Simulation summary

With HSE, we obtain for Ca4Zn3HgAs4 (space group P1) a volume of 24 Å³/atom.
Calculations on rhombohedral KNbO3 (space group R3m) (+1% uniaxial strain along [1-100]) with AM05 (remark: doubtful: the cells may differ in a second way, such as a distortion that only some of them made, so their differences needn't come from the stated change) yield a volume of 13 Å³/atom. When unstrained KNbO3 (P4mm) is measured, the volume is 12.98 Å³/atom (diffraction).
Calculations on Pt2PdB (space group Imma) with r²SCAN yield a volume of 14 Å³/atom.
With MACE-MPA-0 (machine-learned potential), we obtain for CuAu-type In0.5Ga0.5P (uniaxial [001] strain of -1%) a volume of 24 Å³/atom.